Computed values

Crystal	Symmetry	Case	Method	Remark	Result	experiment
W2YbLiO8	P2/c	HSE06+D3-optimized structure	hybrid DFT (HSE06)	of the electrons alone, at long wavelengths	refractive index (RI) 1.99; optical anisotropy Δn 0.0803	-
Mn2BiO5	Pbam	-	PBEsol, at 300 K with vibrations, on the crystal relaxed again in that	-	cell volume per atom 11.5 A^3/atom	volume = 11.59 Å³/atom (diffraction)
AlSb	F-43m	on the r2SCAN+rVV10 structure	G0W0 from r2SCAN	-	calculated band-gap energy 2.02 eV	band gap = 1.63 eV (zincblende)
rock-salt magnesium monosulfide	-	-	DFT (PBEsol)	-	ion-clamped dielectric constant 5.53	electronic permittivity = 5.1 (rock salt)
thenardite-type cadmium orthosilicate	-	-	optB86b-vdW	-	shear modulus (isotropic average) 41.2 GPa; E_iso 111 GPa; Poisson's ratio (polycrystalline average) 0.348; C11 183 GPa; C12 66.3 GPa; C13 130 GPa	-
alpha-AlCe3	-	-	DFT (PBE)	-	spin moment at the Ce site 0.38 Bohr magnetons	-
zirconium nickel stannide half-Heusler	-	-	optB86b-vdW	-	C33 246 GPa; C44 68.6 GPa; C66 68.6 GPa	-
TmFeO3 (thulium orthoferrite)	Pnma	structure relaxed with r2SCAN+D4	hybrid DFT (HSE06)	on the structure from r²SCAN+D4	ion-clamped dielectric constant 4.94	-
alpha-elemental bismuth	-	-	DFT-LDA	-	unit cell dimension a 4.493 Å; unit cell dimension c 11.491 Å	a = 4.55, c = 11.86 Å (trigonal)
α-quartz-type gallium(III) arsenate	P3_121	-	hybrid DFT (HSE06)	-	cell volume per atom 14.3 A^3/atom	volume = 13.61 Å³/atom (173 K, diffraction)
trirutile-type nickel tantalate	-	-	revPBE	-	ε(0) 36.6	static permittivity = 25 (ceramic, at microwave frequencies)
ReCl3	R-3m	-	BEEF-vdW, with its ensemble's spread	-	formation energy from the elements -0.77 eV atom⁻¹	formation enthalpy = -263.59 kJ/mol (298 K)